DFT results

When CdMg₃SeTe₃ (P4/mmm) is calculated with PET-OMat-S (machine-learned potential), the Hill-averaged shear modulus GH is 30.46 GPa, the Hill Young's modulus EH is 76.51 GPa, the elastic stiffness c11 is 98.09 GPa, the elastic stiffness c12 is 30.23 GPa, the elastic stiffness c13 is 29.20 GPa and the elastic stiffness c33 is 96.29 GPa.

When WMoTe₄ (P6̄m2) is calculated with r²SCAN+rVV10, the Hill-averaged shear modulus GH is 31.01 GPa, the Hill Young's modulus EH is 74.01 GPa, the elastic stiffness c11 is 133.1 GPa, the elastic stiffness c12 is 30.64 GPa and the elastic stiffness c13 is 11.70 GPa.

When InAlPSb (Pmm2) is calculated with PBE, the Hill-averaged shear modulus GH is 29.16 GPa and the Hill Young's modulus EH is 74.07 GPa.

When In₅P₃As₂ (I4̄m2) is calculated with r2SCAN, the Hill-averaged shear modulus GH is 32.00 GPa, the Hill Young's modulus EH is 82.25 GPa, the elastic stiffness c11 is 113.7 GPa, the elastic stiffness c12 is 27.88 GPa and the elastic stiffness c13 is 49.91 GPa.

When antiperovskite Sc₃BPb is calculated with MACE-MPA-0 (machine-learned potential), the Hill-averaged shear modulus GH is 56.52 GPa, the Hill Young's modulus EH is 131.2 GPa, the elastic stiffness c11 is 145.3 GPa, the elastic stiffness c12 is 23.83 GPa, the elastic stiffness c44 is 53.86 GPa and the ν_VRH is 0.160.

We ran PET-OMat-S (machine-learned potential) on LiMg2 (P-62m) and found that its Hill-averaged shear modulus GH is 14.12 GPa, its Hill Young's modulus EH is 36.23 GPa and its energy relative to the P3̄m1 phase is -16.51 meV atom⁻¹.

We ran MACE-MPA-0 (machine-learned potential) on Li₂In₂SSe₃ (C2) and found that its Hill-averaged shear modulus GH is 15.48 GPa and its Hill Young's modulus EH is 39.75 GPa.

We ran LDA on NaMgSb (P4/nmm) and found that its Hill-averaged shear modulus GH is 17.13 GPa, its Hill Young's modulus EH is 43.49 GPa, its elastic stiffness c11 is 70.38 GPa, its elastic stiffness c12 is 7.76 GPa and its elastic stiffness c13 is 17.03 GPa.

When Ti₃Mn₃InBi (Amm2) is calculated with PET-OMat-S (machine-learned potential), the Hill-averaged shear modulus GH is 37.40 GPa, the Hill Young's modulus EH is 95.79 GPa, the ν_VRH is 0.281, the longitudinal wave speed cL in a polycrystal is 4.014 km/s, the aggregate shear-wave velocity VS is 2.217 km/s and the Debye temperature from elastic wave velocities is 284.7 K.

When Cu₂NiSn (Pmmn) is calculated with SevenNet-0 (machine-learned potential), the Hill-averaged shear modulus GH is 23.74 GPa and the Hill Young's modulus EH is 67.19 GPa.

When LaScP (I4/mmm) is calculated with PBEsol, the Hill-averaged shear modulus GH is 29.94 GPa, the Hill Young's modulus EH is 79.20 GPa, the elastic stiffness c11 is 113.5 GPa, the elastic stiffness c12 is 49.16 GPa, the elastic stiffness c13 is 55.86 GPa and the elastic stiffness c33 is 121.8 GPa.

When ZnGeN₂ (R3m) is calculated with PET-OMAD-S (machine-learned potential), the Hill-averaged shear modulus GH is 77.89 GPa, the Hill Young's modulus EH is 200.8 GPa, the elastic stiffness c11 is 282.1 GPa, the elastic stiffness c12 is 111.5 GPa, the elastic stiffness c13 is 82.38 GPa and the elastic stiffness c33 is 308.2 GPa.

When Ta3VSe16I2 (F222) is calculated with PET-OMat-S (machine-learned potential), the Hill-averaged shear modulus GH is 6.63 GPa and the Hill Young's modulus EH is 17.47 GPa.

When Sn₃Pb₃Si₂ (P3m1) is calculated with PET-MAD-S 1.6 (machine-learned potential), the Hill-averaged shear modulus GH is 19.97 GPa, the Hill Young's modulus EH is 51.91 GPa, the elastic stiffness c11 is 69.87 GPa, the elastic stiffness c12 is 30.20 GPa, the elastic stiffness c13 is 26.52 GPa and the elastic stiffness c33 is 82.44 GPa.

When Co₃Fe (Pm3̄m) is calculated with EAM (force field), the Hill-averaged shear modulus GH is 50.41 GPa, the Hill Young's modulus EH is 136.9 GPa, the elastic stiffness c11 is 184.7 GPa, the elastic stiffness c12 is 149.0 GPa, the elastic stiffness c44 is 97.75 GPa and the ν_VRH is 0.358.

We ran GFN1-xTB (tight binding) on Pb₃HgSe₄ (R3̄m) and found that its Hill-averaged shear modulus GH is 40.51 GPa, its Hill Young's modulus EH is 105.3 GPa, its elastic stiffness c11 is 134.4 GPa, its elastic stiffness c12 is 49.72 GPa, its elastic stiffness c13 is 75.03 GPa and its elastic stiffness c33 is 121.8 GPa.

We ran CHGNet 0.3.0 (machine-learned potential) on TaSbO₅ (Cmcm) and found that its Hill-averaged shear modulus GH is 52.03 GPa, its Hill Young's modulus EH is 142.0 GPa, its ν_VRH is 0.364, its longitudinal wave speed cL in a polycrystal is 6.175 km/s, its aggregate shear-wave velocity VS is 2.851 km/s and its Debye temperature from elastic wave velocities is 395.0 K.

When HgCd₄S₄Se (I4̄m2) is calculated with PET-OMAD-S (machine-learned potential), the Hill-averaged shear modulus GH is 15.42 GPa, the Hill Young's modulus EH is 42.49 GPa, the elastic stiffness c11 is 85.41 GPa, the elastic stiffness c12 is 37.47 GPa, the elastic stiffness c13 is 52.39 GPa and the elastic stiffness c33 is 67.78 GPa.

We ran PBE on Cs₂PdC₂ (P3̄m1) and found that its Hill-averaged shear modulus GH is 11.47 GPa, its Hill Young's modulus EH is 30.31 GPa, its elastic stiffness c11 is 29.71 GPa, its elastic stiffness c12 is 15.57 GPa and its elastic stiffness c13 is 8.82 GPa.

We ran SevenNet-0 (machine-learned potential) on K₄SnTe₄ (P4̄3m) and found that its Hill-averaged shear modulus GH is 3.21 GPa, its Hill Young's modulus EH is 8.58 GPa, its elastic stiffness c11 is 15.58 GPa, its elastic stiffness c12 is 5.41 GPa, its elastic stiffness c44 is 2.33 GPa and its ν_VRH is 0.338.

We ran Stillinger-Weber (force field) on Zn7S4Se3 (R3m) and found that its Hill-averaged shear modulus GH is 31.22 GPa, its Hill Young's modulus EH is 83.28 GPa, its elastic stiffness c11 is 125.4 GPa, its elastic stiffness c12 is 62.09 GPa, its elastic stiffness c13 is 60.32 GPa and its elastic stiffness c33 is 136.6 GPa.

We ran Stillinger-Weber (force field) on CdHgS₂ (Pmn2₁) and found that its Hill-averaged shear modulus GH is 32.41 GPa, its Hill Young's modulus EH is 83.31 GPa, its ν_VRH is 0.285, its longitudinal wave speed cL in a polycrystal is 4.149 km/s, its aggregate shear-wave velocity VS is 2.274 km/s and its Debye temperature from elastic wave velocities is 258.2 K.

We ran PET-OMat-S (machine-learned potential) on Zn₃SSeTe (P3m1) and found that its Hill-averaged shear modulus GH is 25.77 GPa, its Hill Young's modulus EH is 66.51 GPa, its elastic stiffness c11 is 88.14 GPa, its elastic stiffness c12 is 37.68 GPa, its elastic stiffness c13 is 30.19 GPa and its elastic stiffness c33 is 103.9 GPa.

When AlN is calculated with PET-MAD-S 1.6 (machine-learned potential), the Hill-averaged shear modulus GH is 126.5 GPa, the Hill Young's modulus EH is 311.4 GPa, the elastic stiffness c11 is 378.6 GPa, the elastic stiffness c12 is 118.0 GPa, the elastic stiffness c13 is 96.51 GPa and the elastic stiffness c33 is 357.9 GPa. Experimentally, AlN (P63mc) has a shear modulus of 130 GPa (polycrystal, ultrasonic), a Young's modulus of 308 GPa (298 K), a C11 of 411 GPa (wurtzite, single crystal, Brillouin scattering), a C12 of 149 GPa (wurtzite, 298 K), a C13 of 99 GPa (wurtzite, 298 K) and a C33 of 384.3 GPa (wurtzite).

When trigonal Se is calculated with PET-OMat-S (machine-learned potential), the Hill-averaged shear modulus GH is 6.31 GPa, the Hill Young's modulus EH is 15.14 GPa, the elastic stiffness c11 is 8.32 GPa, the elastic stiffness c12 is 2.32 GPa, the elastic stiffness c13 is 5.61 GPa and the elastic stiffness c33 is 59.69 GPa. As measured, Se (P3121) has a shear modulus of 9 GPa, a Young's modulus of 23.4 GPa (trigonal, isotropic value calculated from elastic data), a C11 of 18.6 GPa (trigonal, single crystal, 298 K), a C12 of 7.1 GPa (hexagonal, single crystal, 300 K), a C13 of 26.2 GPa (hexagonal, single crystal, 300 K) and a C33 of 74.1 GPa.

When Mg2Cd6S3Se5 (Cm) is calculated with MACE-MPA-0 (machine-learned potential), the Hill-averaged shear modulus GH is 14.53 GPa, the Hill Young's modulus EH is 39.21 GPa, the ν_VRH is 0.349, the longitudinal wave speed cL in a polycrystal is 3.733 km/s, the aggregate shear-wave velocity VS is 1.796 km/s and the Debye temperature from elastic wave velocities is 198.1 K.

We ran Tersoff (force field) on wurtzite GaAs and found that its Hill-averaged shear modulus GH is 39.20 GPa, its Hill Young's modulus EH is 99.86 GPa, its elastic stiffness c11 is 126.8 GPa, its elastic stiffness c12 is 46.43 GPa, its elastic stiffness c13 is 47.39 GPa and its elastic stiffness c33 is 125.8 GPa. When GaAs (F-43m) is measured, the shear modulus is 46.6 GPa and the Young's modulus is 116 GPa.

We ran PET-MAD-S 1.6 (machine-learned potential) on Ga₃N₂As (Imm2) and found that its Hill-averaged shear modulus GH is 70.77 GPa, its Hill Young's modulus EH is 179.3 GPa, its ν_VRH is 0.267, its hardness (Vickers, empirical estimate) is 10.69 GPa, its longitudinal wave speed cL in a polycrystal is 6.098 km/s and its aggregate shear-wave velocity VS is 3.439 km/s.

We ran PET-MAD-S 1.6 (machine-learned potential) on rock-salt GeC (Fm-3m) and found that its Hill-averaged shear modulus GH is 139.4 GPa, its Hill Young's modulus EH is 318.3 GPa, its elastic stiffness c11 is 256.5 GPa, its elastic stiffness c12 is 93.71 GPa and its elastic stiffness c44 is 200.0 GPa.

When SnHfSi₂O₈ (Pm) is calculated with MACE-MPA-0 (machine-learned potential), the Hill-averaged shear modulus GH is 122.2 GPa, the Hill Young's modulus EH is 309.8 GPa, the ν_VRH is 0.268, the longitudinal wave speed cL in a polycrystal is 7.694 km/s, the aggregate shear-wave velocity VS is 4.330 km/s and the Debye temperature from elastic wave velocities is 660.8 K.

When VHfCN (R3m) is calculated with SevenNet-l3i5 (machine-learned potential), the Hill-averaged shear modulus GH is 149.4 GPa, the Hill Young's modulus EH is 386.0 GPa, the elastic stiffness c11 is 502.9 GPa, the elastic stiffness c12 is 230.5 GPa, the elastic stiffness c13 is 202.7 GPa and the elastic stiffness c33 is 503.9 GPa.

When SrZrZn4Sb4 (P2/m) is calculated with PET-OMat-S (machine-learned potential), the Hill-averaged shear modulus GH is 13.22 GPa, the Hill Young's modulus EH is 36.44 GPa, the ν_VRH is 0.378, the longitudinal wave speed cL in a polycrystal is 3.342 km/s, the aggregate shear-wave velocity VS is 1.480 km/s and the Debye temperature from elastic wave velocities is 168.9 K.